DFT results

triclinic C6H4ClN3 (space group P-1) | rVV10 (remark: doubtful) | mean electron mass 3.71 m_e
monoclinic C13H10N4Te5 (space group C2) | r2SCAN+D3(BJ)-ATM (remark: doubtful) | mean electron mass 4.00 m_e
K2BrI (space group P4/mmm) | vdW-DF3-opt2 | mean electron mass 0.34 m_e
CsK2AsO4 (space group I-42m), +1% uniaxial strain along [110] | PBEsol | mean electron mass 0.43 m_e
SrNb2O6 (space group P-31m), -2.4% biaxial strain in the (0001) plane, other dimensions held | PBEsol | mean electron mass 1.30 m_e
orthorhombic Cd3MgS2Te2 (space group Pmm2), (100) in-plane biaxial strain of -0.8% | BLYP+D3 | mean electron mass 0.12 m_e
orthorhombic N (space group Immm) | r2SCAN+D3(BJ) | mean electron mass 1.92 m_e
orthorhombic HgO, +1.5% strain applied along the [100] axis | r2SCAN+D3(BJ) | mean electron mass 1.31 m_e
orthorhombic PbSnS2 (space group Amm2) | r2SCAN+rVV10 | mean electron mass 0.22 m_e
tetragonal SrMoO4, pressurized to 12 GPa | PBEsol | mean electron mass 2.75 m_e
trigonal NaScSe2 (space group P3m1) | r²SCAN | mean electron mass 1.10 m_e
orthorhombic Bi2O2Se (space group Immm), in the unit cell of Bi2O2S | N12 | mean electron mass 0.17 m_e; vs experiment: unstrained Bi2O2Se (body-centred tetragonal, I4/mmm): electron mass = 0.14 m_e (single crystal, in the basal plane, 10 K, ARPES)
monoclinic ZrPtSSe3 (space group Cm) | r2SCAN+D3(BJ) | mean electron mass 0.50 m_e
orthorhombic Zn8SeTe7 (space group Pmm2) | BEEF-vdW | mean electron mass 0.09 m_e
Ca2ZrSnS6 (space group P21/c), +1.6% biaxial strain in the (001) plane | GLLB-SC | mean electron mass 0.53 m_e
Rb3K2AgSb2 (space group R-3m) | HSE06 | mean electron mass 0.18 m_e